PET-MAD-S 1.6 (machine-learned potential) gives ZrTaW<sub>8</sub> (P-1, #2) a Voigt–Reuss–Hill shear modulus of 102.0 GPa, an E<sub>Hill</sub> of 263.2 GPa, a Poisson's ratio (Hill) of 0.290, a longitudinal sound velocity v<sub>l</sub> (polycrystalline) of 4.448 km/s, an aggregate shear-wave velocity V<sub>S</sub> of 2.420 km/s and a Debye characteristic temperature from elastic data of 315.0 K.

DFT-r2SCAN gives NaSeO<sub>4</sub> (P-1, #2) a Voigt–Reuss–Hill shear modulus of 16.08 GPa, an E<sub>Hill</sub> of 41.41 GPa, a Poisson's ratio (Hill) of 0.288, a longitudinal sound velocity v<sub>l</sub> (polycrystalline) of 4.073 km/s and an aggregate shear-wave velocity V<sub>S</sub> of 2.224 km/s.

DFT-PBEsol predicts that TaTiRu3Co3 (P4mm) has a Voigt–Reuss–Hill shear modulus of 120.7 GPa, an E<sub>Hill</sub> of 315.2 GPa, an elastic tensor component C<sub>11</sub> of 369.9 GPa, an elastic tensor component C<sub>12</sub> of 222.5 GPa, an elastic tensor component C<sub>13</sub> of 219.9 GPa and an elastic tensor component C<sub>33</sub> of 376.3 GPa.

PET-OMAD-S (machine-learned potential) predicts that Au (R-3m, #166) has a Voigt–Reuss–Hill shear modulus of 23.37 GPa, an E<sub>Hill</sub> of 66.89 GPa, an energy relative to fcc of 3.59 meV per atom, a Poisson's ratio (Hill) of 0.431, a longitudinal sound velocity v<sub>l</sub> (polycrystalline) of 3.162 km/s and an aggregate shear-wave velocity V<sub>S</sub> of 1.101 km/s. In the lab, Au (Fm-3m) shows a Young's modulus of 74.5 GPa (polycrystal, cast), a longitudinal speed of sound of 3.24 km/s (polycrystal, 295 K) and a transverse speed of sound of 1.2 km/s (293 K, hard-drawn). In the lab, Au (fcc, Fm-3m) shows a shear modulus of 28 GPa (293 K) and a Poisson's ratio of 0.42 (as drawn).

DFT-PBEsol predicts that In<sub>2</sub>GaBSb<sub>2</sub>As<sub>2</sub> (Pmm2, #25) has a Voigt–Reuss–Hill shear modulus of 28.18 GPa, an E<sub>Hill</sub> of 72.96 GPa, a Poisson's ratio (Hill) of 0.295, an empirically predicted hardness H<sub>V</sub> of 4.255 GPa, a longitudinal sound velocity v<sub>l</sub> (polycrystalline) of 4.104 km/s and an aggregate shear-wave velocity V<sub>S</sub> of 2.215 km/s.

SevenNet-l3i5 (machine-learned potential) predicts that Cs<sub>3</sub>O<sub>4</sub>F (I4/mmm, #139) has a Voigt–Reuss–Hill shear modulus of 8.00 GPa, an E<sub>Hill</sub> of 20.34 GPa, an elastic tensor component C<sub>11</sub> of 24.80 GPa, an elastic tensor component C<sub>12</sub> of 13.31 GPa, an elastic tensor component C<sub>13</sub> of 5.62 GPa and an elastic tensor component C<sub>33</sub> of 35.07 GPa.

PET-MAD-S 1.6 (machine-learned potential) predicts that SrBeSbH (P3m1, #156) has a Voigt–Reuss–Hill shear modulus of 36.65 GPa, an E<sub>Hill</sub> of 87.66 GPa, an elastic tensor component C<sub>11</sub> of 112.1 GPa, an elastic tensor component C<sub>12</sub> of 21.09 GPa, an elastic tensor component C<sub>13</sub> of 25.10 GPa and an elastic tensor component C<sub>33</sub> of 72.68 GPa.

MACE-MPA-0 (machine-learned potential) predicts that Sr<sub>2</sub>CdO<sub>2</sub>Br<sub>2</sub> (C2/m, #12) has a Voigt–Reuss–Hill shear modulus of 16.79 GPa, an E<sub>Hill</sub> of 44.01 GPa, a Poisson's ratio (Hill) of 0.310, a longitudinal sound velocity v<sub>l</sub> (polycrystalline) of 3.599 km/s, an aggregate shear-wave velocity V<sub>S</sub> of 1.887 km/s and a Debye characteristic temperature from elastic data of 217.5 K.

PET-OMat-S (machine-learned potential) predicts that NbMoCN (R3m) has a Voigt–Reuss–Hill shear modulus of 109.9 GPa, an E<sub>Hill</sub> of 288.2 GPa, an elastic tensor component C<sub>11</sub> of 416.5 GPa, an elastic tensor component C<sub>12</sub> of 194.2 GPa, an elastic tensor component C<sub>13</sub> of 171.8 GPa and an elastic tensor component C<sub>33</sub> of 379.4 GPa.

PET-MAD-S 1.6 (machine-learned potential) predicts that Na<sub>2</sub>BaP<sub>2</sub> (I4/mmm, #139) has a Voigt–Reuss–Hill shear modulus of 32.01 GPa, an E<sub>Hill</sub> of 74.88 GPa, an elastic tensor component C<sub>11</sub> of 90.62 GPa, an elastic tensor component C<sub>12</sub> of 16.63 GPa, an elastic tensor component C<sub>13</sub> of 13.66 GPa and an elastic tensor component C<sub>33</sub> of 73.09 GPa.

MACE-MPA-0 (machine-learned potential) gives CuNbVO<sub>6</sub> (P1, #1) a Voigt–Reuss–Hill shear modulus of 21.84 GPa, an E<sub>Hill</sub> of 51.78 GPa, a maximum zone-centre phonon frequency ω<sub>max</sub> of the modelled cell of 841.5 cm-1, a Poisson's ratio (Hill) of 0.185, a longitudinal sound velocity v<sub>l</sub> (polycrystalline) of 3.786 km/s and an aggregate shear-wave velocity V<sub>S</sub> of 2.353 km/s.

SevenNet-l3i5 (machine-learned potential) gives RhNiAl<sub>2</sub> (P4/mmm, #123) a Voigt–Reuss–Hill shear modulus of 44.45 GPa, an E<sub>Hill</sub> of 123.1 GPa, an elastic tensor component C<sub>11</sub> of 227.4 GPa, an elastic tensor component C<sub>12</sub> of 171.0 GPa, an elastic tensor component C<sub>13</sub> of 157.4 GPa and an elastic tensor component C<sub>33</sub> of 189.2 GPa.

PET-OMAD-S (machine-learned potential) gives Sc2RuIr (P4/mmm) a Voigt–Reuss–Hill shear modulus of 68.11 GPa, an E<sub>Hill</sub> of 177.8 GPa, an elastic tensor component C<sub>11</sub> of 256.9 GPa, an elastic tensor component C<sub>12</sub> of 103.6 GPa, an elastic tensor component C<sub>13</sub> of 94.91 GPa and an elastic tensor component C<sub>33</sub> of 271.8 GPa.

MACE-MPA-0 (machine-learned potential) predicts that V<sub>3</sub>CrB<sub>8</sub> (P6/mmm, #191) has a Voigt–Reuss–Hill shear modulus of 232.0 GPa, an E<sub>Hill</sub> of 555.9 GPa, an elastic tensor component C<sub>11</sub> of 665.6 GPa, an elastic tensor component C<sub>12</sub> of 150.5 GPa, an elastic tensor component C<sub>13</sub> of 157.2 GPa and an elastic tensor component C<sub>33</sub> of 517.6 GPa.

PET-OMat-S (machine-learned potential) predicts that CaInAlSe4 (I-4) has a Voigt–Reuss–Hill shear modulus of 9.04 GPa, an E<sub>Hill</sub> of 23.56 GPa, an elastic tensor component C<sub>11</sub> of 41.77 GPa, an elastic tensor component C<sub>12</sub> of 15.94 GPa, an elastic tensor component C<sub>13</sub> of 17.37 GPa and an elastic tensor component C<sub>33</sub> of 17.26 GPa.

PET-MAD-S 1.6 (machine-learned potential) gives Ta<sub>4</sub>Pd (I4/mmm, #139) a Voigt–Reuss–Hill shear modulus of 50.29 GPa, an E<sub>Hill</sub> of 137.5 GPa, an elastic tensor component C<sub>11</sub> of 209.4 GPa, an elastic tensor component C<sub>12</sub> of 180.3 GPa, an elastic tensor component C<sub>13</sub> of 132.9 GPa and an elastic tensor component C<sub>33</sub> of 240.8 GPa.

MACE-MPA-0 (machine-learned potential) gives Sc<sub>4</sub>La<sub>3</sub>BiO<sub>12</sub> (P1, #1) a Voigt–Reuss–Hill shear modulus of 67.76 GPa, an E<sub>Hill</sub> of 171.0 GPa, a maximum zone-centre phonon frequency ω<sub>max</sub> of the modelled cell of 660.1 cm-1, an energy relative to the composition-weighted average of ScBiO<sub>3</sub> and ScLaO<sub>3</sub> in their Cc forms of 7.967 meV per atom, a Poisson's ratio (Hill) of 0.262 and a longitudinal sound velocity v<sub>l</sub> (polycrystalline) of 5.920 km/s.

MACE-MPA-0 (machine-learned potential) predicts that Lu2PtAl3 (R-3m) has a Voigt–Reuss–Hill shear modulus of 62.82 GPa, an E<sub>Hill</sub> of 157.9 GPa, an elastic tensor component C<sub>11</sub> of 186.9 GPa, an elastic tensor component C<sub>12</sub> of 68.55 GPa, an elastic tensor component C<sub>13</sub> of 67.23 GPa and an elastic tensor component C<sub>33</sub> of 194.6 GPa.

PET-OMAD-S (machine-learned potential) gives Al$_3$Cu$_3$NbTa (P4mm) a Voigt–Reuss–Hill shear modulus of 63.72 GPa, an E<sub>Hill</sub> of 165.5 GPa, an elastic tensor component C<sub>11</sub> of 197.8 GPa, an elastic tensor component C<sub>12</sub> of 118.3 GPa, an elastic tensor component C<sub>13</sub> of 98.86 GPa and an elastic tensor component C<sub>33</sub> of 206.1 GPa.

SevenNet-0+D3(BJ) (machine-learned potential) predicts that Li<sub>2</sub>SiF<sub>6</sub> (P-31m, #162) has a Voigt–Reuss–Hill shear modulus of 49.19 GPa, an E<sub>Hill</sub> of 118.3 GPa, an elastic tensor component C<sub>11</sub> of 122.7 GPa, an elastic tensor component C<sub>12</sub> of 31.59 GPa, an elastic tensor component C<sub>13</sub> of 33.48 GPa and an elastic tensor component C<sub>33</sub> of 157.2 GPa.

DFT-PBEsol predicts that RbCdInF<sub>6</sub> (P312, #149) has a Voigt–Reuss–Hill shear modulus of 10.75 GPa, an E<sub>Hill</sub> of 28.52 GPa, an elastic tensor component C<sub>11</sub> of 59.80 GPa, an elastic tensor component C<sub>12</sub> of 36.96 GPa and an elastic tensor component C<sub>13</sub> of 17.44 GPa.

PET-OMat-S (machine-learned potential) predicts that Pd<sub>9</sub>In<sub>2</sub>Sn (P-3m1, #164) has a Voigt–Reuss–Hill shear modulus of 40.53 GPa, an E<sub>Hill</sub> of 111.0 GPa, a maximum zone-centre phonon frequency ω<sub>max</sub> of the modelled cell of 188.2 cm-1, an energy relative to the composition-weighted average of Pd<sub>3</sub>Sn and Pd<sub>3</sub>In in their Pm-3m forms of -4.413 meV per atom, a Poisson's ratio (Hill) of 0.369 and a longitudinal sound velocity v<sub>l</sub> (polycrystalline) of 4.215 km/s.

PET-OMat-S (machine-learned potential) predicts that IrPd<sub>2</sub>Al<sub>4</sub> (Cmmm, #65) has a Voigt–Reuss–Hill shear modulus of 65.00 GPa, an E<sub>Hill</sub> of 169.5 GPa, a Poisson's ratio (Hill) of 0.304, a longitudinal sound velocity v<sub>l</sub> (polycrystalline) of 5.437 km/s, an aggregate shear-wave velocity V<sub>S</sub> of 2.885 km/s and a Debye characteristic temperature from elastic data of 384.3 K.

CHGNet 0.3.0 (machine-learned potential) predicts that Hg<sub>2</sub>MoWO<sub>8</sub> (C2, #5) has a Voigt–Reuss–Hill shear modulus of 20.68 GPa, an E<sub>Hill</sub> of 54.57 GPa, a maximum zone-centre phonon frequency ω<sub>max</sub> of the modelled cell of 823.7 cm-1, an energy relative to the composition-weighted average of HgWO<sub>4</sub> and HgMoO<sub>4</sub> in their C2/c forms of -2.324 meV per atom, a Poisson's ratio (Hill) of 0.319 and a longitudinal sound velocity v<sub>l</sub> (polycrystalline) of 3.192 km/s.